DFT results

crystal	functional	mean atomic volume [Å³ per atom]	expt.
WZ indium(III) arsenide	PBEsol	28.1	InAs (F-43m): volume = 27.79 Å³/atom (diffraction)
hexagonal boron nitride	optB88-vdW	9.0	volume = 9.04 Å³/atom (diffraction)